{"compound": "AlBN₂", "space_group": "#156", "system": "pressure: 5 GPa", "method": "DFT-PBE", "static relative permittivity": 10}
{"compound": "ferroelectric lithium tantalate", "space_group": "#161", "method": "TPSS", "remark": "doubtful: it includes the strain energy of another functional's geometry", "total energy with respect to the Cmcm structure [meV/atom]": -177.2}
{"compound": "w-indium(III) nitride", "method": "DFT (r2SCAN)", "volume per atom [Å^3/atom]": 16, "experiment": "volume = 15.39 Å³/atom (diffraction)"}
{"compound": "TaW2", "space_group": "P-3m1", "method": "rev-vdW-DF2", "electronic DOS in a window of about ±0.2 eV centered on the Fermi energy [states/eV per atom]": 0.432, "mean carrier speed at the Fermi energy [10⁵ m/s]": 7.905}
{"compound": "ruthenium iron carbide (RuFe₃C₄)", "space_group": "#146", "system": "under biaxial strain of -2.25% in the (112̄0) plane", "method": "DFT (LDA)", "c [Å]": 6.820, "ρ_calc [g/cc]": 7.949, "avg. NN distance rNN [Å]": 1.869, "shortest Ru–neighbor distance in the first coordination shell [Å]": 1.942, "first-shell Ru bond distance (max.) [Å]": 2.026, "strain along the (112̄0) plane normal [%]": 0.826}
{"compound": "strontium hafnium tin oxide (Sr₂HfSnO₆)", "space_group": "#123", "system": "initial structure: P4mm", "method": "RPBE", "remark": "doubtful: it includes the strain energy of another functional's geometry", "formation energy per atom [eV per atom]": -2.5}
{"compound": "Mo₃WS₃Te₅", "space_group": "#8", "system": "under +3.6% shear between [010] and [001]", "method": "rVV10", "me* [m₀]": 0.64}
{"compound": "scandium indium aluminum nitride (ScInAlN₃)", "space_group": "#156", "system": "under biaxial strain of +1% in the (0001) plane", "method": "WC", "volume per atom [Å^3/atom]": 11}
{"compound": "cadmium indate", "space_group": "#74", "system": "under biaxial strain of +0.75% in the (001) plane", "method": "DFT-PBEsol", "energy relative to the unstrained structure [meV/atom]": 0.558, "average in-plane normal stress (+ tensile, − compressive) [GPa]": 0.972}
{"compound": "SnGeSSe", "space_group": "#6", "system": "under +1.5% shear between [010] and [100]", "method": "rev-vdW-DF2", "avg. NN distance rNN [Å]": 2.590, "shortest Se–neighbor distance in the first coordination shell [Å]": 2.611, "first-shell Se bond distance (max.) [Å]": 2.809}
{"compound": "intermetallic MnFe₂PtNi₈", "space_group": "#47", "method": "DFT (LDA)", "remark": "doubtful", "electronic DOS in a window of about ±0.4 eV centered on the Fermi energy [states/eV per atom]": 1.014}
{"compound": "NbTaC2", "space_group": "P4/mmm", "method": "PET-OMAD-S (machine-learned potential)", "formation energy per atom [eV per atom]": -0.7}